First-principles data

CsBaI3 (No. 62) ([001] axis strained uniaxially by -1.5%) was studied in DFT-r2SCAN, where its lattice parameter along the a axis equals 9.364 Å, its lattice parameter b equals 5.361 Å, its lattice parameter c equals 20.11 Å, its theoretical density equals 4.283 g/cm3, its mean nearest-neighbour distance equals 3.534 Å and its minimum first-shell coordination distance d_min of Ba equals 3.412 Å. In experiments on CsBaI3 (phase not stated), the density is 4.8 g/cm³ (single crystal, Eu-doped). CeCu2SiGe (I4mm) was studied in DFT-PBEsol, where its lattice parameter along the a axis equals 4.068 Å, its lattice parameter c equals 9.839 Å, its theoretical density equals 7.503 g/cm3, its mean nearest-neighbour distance equals 2.516 Å, its minimum first-shell coordination distance d_min of Cu equals 2.356 Å and its longest Cu–X distance (X = first-shell neighbor) equals 2.429 Å. PbSnSSe (No. 25) ([001] axis strained uniaxially by -4.5%) was studied in DFT-PBEsol, where its lattice parameter along the a axis equals 4.284 Å, its lattice parameter b equals 5.918 Å, its lattice parameter c equals 4.083 Å, its theoretical density equals 7.008 g/cm3, its mean nearest-neighbour distance equals 2.872 Å and its minimum first-shell coordination distance d_min of Se equals 2.945 Å. GaAl6P7 (No. 8) was studied in DFT-r2SCAN, where its lattice parameter along the a axis equals 16.87 Å, its lattice parameter b equals 3.874 Å, its lattice parameter c equals 9.482 Å, its theoretical density equals 2.592 g/cm3, its mean nearest-neighbour distance equals 2.370 Å and its β angle of the conventional unit cell equals 112.0 °. GeV3C3Sn (Pmm2) (at 2 GPa) was studied in DFT-PBEsol, where its lattice parameter along the a axis equals 3.299 Å, its lattice parameter b equals 6.718 Å, its lattice parameter c equals 5.081 Å, its theoretical density equals 5.606 g/cm3, its mean nearest-neighbour distance equals 2.010 Å and its minimum first-shell coordination distance d_min of C equals 1.909 Å. Within DFT-PBEsol, Ga6P5As (No. 156) is found to have a lattice parameter along the a axis of 3.871 Å, a lattice parameter c of 18.97 Å, a theoretical density of 4.373 g/cm3 and a mean nearest-neighbour distance of 2.360 Å. Within DFT-PBEsol, TaWTi2Si4 (No. 25) (biaxially strained by -1% in the (100) plane) is found to have a lattice parameter along the a axis of 3.041 Å, a lattice parameter b of 7.979 Å, a lattice parameter c of 4.850 Å, a theoretical density of 8.081 g/cm3, a mean nearest-neighbour distance of 2.599 Å and a minimum first-shell coordination distance d_min of Ti of 2.591 Å. monoclinic WP2 (biaxially strained by -0.5% in the (001) plane) was studied in DFT-PBE, where its lattice parameter along the a axis equals 8.484 Å, its lattice parameter b equals 3.174 Å, its lattice parameter c equals 7.522 Å, its theoretical density equals 9.224 g/cm3, its mean nearest-neighbour distance equals 2.391 Å and its minimum first-shell coordination distance d_min of P equals 2.193 Å. Experimentally, WP2 (alpha, monoclinic OsGe2-type, C2/m) has a = 8.49, b = 3.162, c = 7.456 Å (single crystal, single-crystal X-ray diffraction, on the paper's own axes). Experimentally, unstrained WP2 (α, C2/m) has a density of 9.3 g/cm³. Within DFT-PBE, a sheet of BiIn2SbTe6 (uniaxial ε = -2% along the shortest lattice translation) is found to have a lattice parameter along the a axis of 4.250 Å, a lattice parameter b of 7.525 Å, a mean nearest-neighbour distance of 2.984 Å, a thickness between the outermost atoms of 7.391 Å, a minimum first-shell coordination distance d_min of Sb of 2.973 Å and a longest Sb–X distance (X = first-shell neighbor) of 3.258 Å. GaB3As2Sb2 (P3m1) (+0.8% uniaxial strain along [0001]) was studied in DFT-PBEsol, where its lattice parameter along the a axis equals 3.669 Å, its lattice parameter c equals 12.38 Å, its theoretical density equals 5.699 g/cm3, its mean nearest-neighbour distance equals 2.183 Å, its minimum first-shell coordination distance d_min of As equals 2.088 Å and its longest As–X distance (X = first-shell neighbor) equals 2.353 Å. Within DFT-PBEsol, Cd6S3SeTe2 (No. 156) ([11-20] axis strained uniaxially by -0.75%) is found to have a lattice parameter along the a axis of 4.314 Å, a lattice parameter c of 21.18 Å, a theoretical density of 5.408 g/cm3, a mean nearest-neighbour distance of 2.606 Å, a minimum first-shell coordination distance d_min of Se of 2.620 Å and a longest Se–X distance (X = first-shell neighbor) of 2.639 Å. Within PBE+U, Cs2MgNiF6 (No. 123) is found to have a lattice parameter along the a axis of 4.244 Å and a lattice parameter c of 8.482 Å. AuGaSe2 (No. 156) was studied in DFT-PBEsol, where its lattice parameter along the a axis equals 4.194 Å, its lattice parameter c equals 6.654 Å, its theoretical density equals 6.958 g/cm3 and its mean nearest-neighbour distance equals 2.480 Å. ordered GaAs0.75Sb0.25 (No. 25) was studied in DFT-r2SCAN, where its lattice parameter along the a axis equals 4.092 Å, its lattice parameter b equals 8.188 Å, its lattice parameter c equals 5.778 Å, its theoretical density equals 5.363 g/cm3 and its mean nearest-neighbour distance equals 2.479 Å. Within DFT-PBE, ZrAl2Sn (No. 25) is found to have a lattice parameter along the a axis of 3.074 Å, a lattice parameter b of 5.080 Å, a lattice parameter c of 5.177 Å, a theoretical density of 5.421 g/cm3 and a mean nearest-neighbour distance of 2.969 Å. Within DFT-PBE, VCrMo2N4 (No. 164) (biaxially strained by -1.2% in the (0001) plane) (remark: doubtful) is found to have a lattice parameter along the a axis of 2.772 Å, a lattice parameter c of 10.95 Å, a theoretical density of 7.996 g/cm3, a mean nearest-neighbour distance of 2.076 Å, a minimum first-shell coordination distance d_min of N of 2.036 Å and a longest N–X distance (X = first-shell neighbor) of 2.172 Å. ordered Zr0.5Ti0.5Si2 (No. 22) was studied in DFT-PBEsol, where its lattice parameter along the a axis equals 4.922 Å, its lattice parameter b equals 8.419 Å, its lattice parameter c equals 8.726 Å, its theoretical density equals 4.618 g/cm3, its mean nearest-neighbour distance equals 2.586 Å and its minimum first-shell coordination distance d_min of Ti equals 2.614 Å. Within DFT-r2SCAN, LaTaO4 (No. 36) is found to have a lattice parameter along the a axis of 3.956 Å, a lattice parameter b of 14.73 Å, a lattice parameter c of 5.646 Å, a theoretical density of 7.749 g/cm3, a mean nearest-neighbour distance of 2.024 Å and a minimum first-shell coordination distance d_min of La of 2.382 Å. As measured, it has a = 3.935, b = 14.757, c = 5.633 Å (diffraction, on the paper's own axes). ZrWGa6 (No. 12) was studied in DFT-PBE, where its lattice parameter along the a axis equals 9.643 Å, its lattice parameter b equals 3.866 Å, its lattice parameter c equals 7.682 Å, its theoretical density equals 8.753 g/cm3, its mean nearest-neighbour distance equals 2.707 Å and its β angle of the conventional unit cell equals 113.3 °. ordered SnS1.75Se0.25 (No. 8) ([001] axis strained uniaxially by +2%) was studied in PBE+D3(BJ), where its lattice parameter along the a axis equals 13.27 Å, its lattice parameter b equals 3.675 Å, its lattice parameter c equals 13.03 Å, its theoretical density equals 4.659 g/cm3, its mean nearest-neighbour distance equals 2.595 Å and its minimum first-shell coordination distance d_min of Se equals 2.694 Å. TlSe-type TlS (pressure: 8 GPa) was studied in DFT-r2SCAN, where its lattice parameter along the a axis equals 7.338 Å, its lattice parameter c equals 6.663 Å, its theoretical density equals 8.756 g/cm3, its mean nearest-neighbour distance equals 2.692 Å, its minimum first-shell coordination distance d_min of Tl equals 2.537 Å and its longest Tl–X distance (X = first-shell neighbor) equals 3.331 Å. Measurements on TlS (I4/mcm) at ambient pressure find a = 7.77, c = 6.79 Å. Measurements on TlS (tetragonal, I4/mcm) at ambient pressure find a density of 7.62 g/cm³. Within DFT-PBE, Ga2AlN2P (P3m1) (-0.75% biaxial strain in the (0001) plane) is found to have a lattice parameter along the a axis of 3.373 Å, a lattice parameter c of 16.97 Å, a theoretical density of 4.476 g/cm3, a mean nearest-neighbour distance of 2.021 Å, a minimum first-shell coordination distance d_min of Al of 1.908 Å and a longest Al–X distance (X = first-shell neighbor) of 2.009 Å. Within r²SCAN+D3(BJ), In5Ga3Se5S3 (No. 6) is found to have a lattice parameter along the a axis of 6.710 Å, a lattice parameter b of 3.849 Å, a lattice parameter c of 16.42 Å, a theoretical density of 4.990 g/cm3, a mean nearest-neighbour distance of 2.490 Å and a β angle of the conventional unit cell of 90.09 °. Within DFT-r2SCAN, ZrWSi2 (No. 47) (pressure: 3 GPa) is found to have a lattice parameter along the a axis of 3.515 Å, a lattice parameter b of 3.885 Å, a lattice parameter c of 4.608 Å, a theoretical density of 8.740 g/cm3 and a mean nearest-neighbour distance of 2.620 Å. Within DFT-PBE, Sn3Ge5 (P3m1) (+2% uniaxial strain along [1-100]) is found to have a lattice parameter along the a axis of 4.367 Å, a lattice parameter c of 28.18 Å, a theoretical density of 5.200 g/cm3, a mean nearest-neighbour distance of 2.599 Å, a minimum first-shell coordination distance d_min of Sn of 2.663 Å and a longest Sn–X distance (X = first-shell neighbor) of 2.863 Å. Ga2AlP3 (No. 156) (biaxially strained by +1% in the (11-20) plane) was studied in DFT-PBE, where its lattice parameter along the a axis equals 3.918 Å, its lattice parameter c equals 9.628 Å, its theoretical density equals 3.391 g/cm3, its mean nearest-neighbour distance equals 2.390 Å, its minimum first-shell coordination distance d_min of Ga equals 2.390 Å and its longest Ga–X distance (X = first-shell neighbor) equals 2.408 Å. Ge2Si5C5 (No. 8) was studied in DFT-r2SCAN (remark: doubtful), where its lattice parameter along the a axis equals 19.95 Å, its lattice parameter c equals 6.788 Å and its longest Si–X distance (X = first-shell neighbor) equals 2.586 Å. Within DFT-PBE, GeSiO4 (P2/c) (+1% biaxial strain in the (001) plane) is found to have a lattice parameter along the a axis of 4.295 Å, a lattice parameter b of 5.301 Å, a lattice parameter c of 4.646 Å, a theoretical density of 5.173 g/cm3, a mean nearest-neighbour distance of 1.805 Å and a minimum first-shell coordination distance d_min of Ge of 1.876 Å. Ga3AlN4 (Cm) was studied in DFT-PBE, where its lattice parameter along the a axis equals 10.58 Å, its lattice parameter b equals 3.191 Å, its lattice parameter c equals 11.05 Å, its theoretical density equals 5.283 g/cm3, its mean nearest-neighbour distance equals 1.938 Å and its β angle of the conventional unit cell equals 100.1 °. Within DFT-PBE, InSc3O6 (Cm) (+2.4% biaxial strain in the (010) plane) is found to have a lattice parameter along the a axis of 12.29 Å, a lattice parameter b of 3.164 Å, a lattice parameter c of 7.007 Å, a theoretical density of 4.397 g/cm3, a mean nearest-neighbour distance of 2.077 Å and a minimum first-shell coordination distance d_min of O of 2.021 Å. Rb4TiPtBr12 (No. 164) (biaxially strained by -1.6% in the (0001) plane) was studied in DFT-PBEsol, where its lattice parameter along the a axis equals 7.143 Å, its lattice parameter c equals 12.71 Å, its theoretical density equals 4.563 g/cm3, its mean nearest-neighbour distance equals 2.719 Å, its minimum first-shell coordination distance d_min of Br equals 2.470 Å and its longest Br–X distance (X = first-shell neighbor) equals 2.497 Å. Ti3O5 (No. 12) (biaxially strained by -0.5% in the (100) plane) was studied in DFT-r2SCAN, where its lattice parameter along the a axis equals 9.800 Å, its lattice parameter b equals 3.811 Å, its lattice parameter c equals 9.278 Å, its theoretical density equals 4.286 g/cm3, its mean nearest-neighbour distance equals 1.935 Å and its minimum first-shell coordination distance d_min of O equals 1.870 Å. As measured, Ti3O5 (beta, monoclinic, C2/m) has a = 9.753, b = 3.8, c = 9.444 Å (X-ray powder diffraction, on the paper's own axes). As measured, unstrained Ti3O5 (C2/m) has a density of 4.21 g/cm³ (298 K).